Computed values

Within r2SCAN+U, monoclinic LaNiPoO6 in C2 is found to have a sizes of spin moments (with spin-orbit coupling, Ni) of 0.97 μB and a net spin moment (with spin-orbit coupling) of 1.00 μB per formula unit.
rhombohedral CaFeSn(PO4)3 in R3c was studied in r2SCAN+U, where its volume equals 13.2 Å³/atom.
Within r2SCAN meta-GGA, CdCr2Se3S in Imm2 is found to have a hole mass (along a) of 2.7 m_e, a hole mass (along b) of 2.8 m_e and a hole mass (along c) of 2.9 m_e.
BaLaCuTe3 in Cmcm was studied in r2SCAN+rVV10, where its volume equals 33.1 Å³/atom. As measured, BaLaCuTe3 (Pnma) has a volume of 32.60 Å³/atom (diffraction).